- Na2MnGe2Se6 (I4/mcm): rVV10 spin moment per Mn atom 4.08 μ_B
- MnSn2 (No. 140): RPBE spin moment per Mn atom 2.95 μ_B; vs measured: ordered moment 2.33 μB (for Mn, neutron diffraction)
- perovskite NaMnF3: DFT-PBE spin moment per Mn atom 4.15 μ_B
- B20 MnSi: r2SCAN0 spin moment per Mn atom 3.79 μ_B; vs measured: ordered moment 0.4 μB (B20, for Mn, approximate, low-temperature helical phase)
- Heusler Ru2MnSi (No. 225): vdW-DF-cx spin moment per Mn atom 2.91 μ_B
- MnWO4 (P2/c): AM05 spin moment per Mn atom 3.88 μ_B; vs measured: ordered moment 4.6 μB (for Mn, at a low temperature, by neutron powder diffraction, on a polycrystal)
- cubic perovskite KMnF3: revPBE spin moment per Mn atom 4.20 μ_B; vs measured: ordered moment 5.1 μB (perovskite, for Mn, neutron diffraction)
- hetaerolite (ZnMn2O4): vdW-DF-cx spin moment per Mn atom 3.07 μ_B
- D019 Mn3Ge: revPBE+D3 spin moment per Mn atom 1.80 μ_B; vs measured: ordered moment 2.4 μB (D0_19, for Mn, 77 K, composition Mn3.4Ge)
- L21 Ru2MnGa: r2SCAN+D3 spin moment per Mn atom 2.97 μ_B
- Cu2MnAl Heusler alloy (No. 225): DFT (LDA) spin moment per Mn atom 3.03 μ_B; vs measured: ordered moment 3.7 μB (for Mn, 77 K, neutron diffraction)
- spinel MnCr2S4 (Fd-3m): optB88-vdW spin moment per Mn atom 3.84 μ_B, spin moment per Cr atom 2.54 μ_B; vs measured: ordered moment 4.7 μB (powder, for Mn, 4.2 K, neutron diffraction), ordered moment 3 μB (powder, for Cr, 4.2 K, neutron diffraction)